Benchmark for Er(OH)2Cl (P21/m)

### Volume
| source | value | notes |
|---|---|---|
| r2SCAN+rVV10 | 11.34 Å³/atom | calculated |
| PBE | 12.07 Å³/atom | calculated |
| vdW-DF-cx | 11.36 Å³/atom | calculated |
| measured | 11.92 Å³/atom | 140 K, diffraction |